Calculated properties

HLE17 run on Ti2TaNbCu8 in C2/m finished: theoretical E_gap = 0.00 eV
AM05 run on delafossite ScCuO2 in R-3m finished: theoretical E_gap = 2.22 eV [experimental value: optical gap = 3.88 eV (3-layer polytype, powder, UV-vis absorption spectra)]
HSE run on MgHg2O3 in P-3m1 finished: theoretical E_gap = 0.00 eV
HSE run on GeSi7 in P3m1, (10-10) in-plane biaxial strain of -1.5%, no out-of-plane cell relaxation finished: theoretical E_gap = 0.76 eV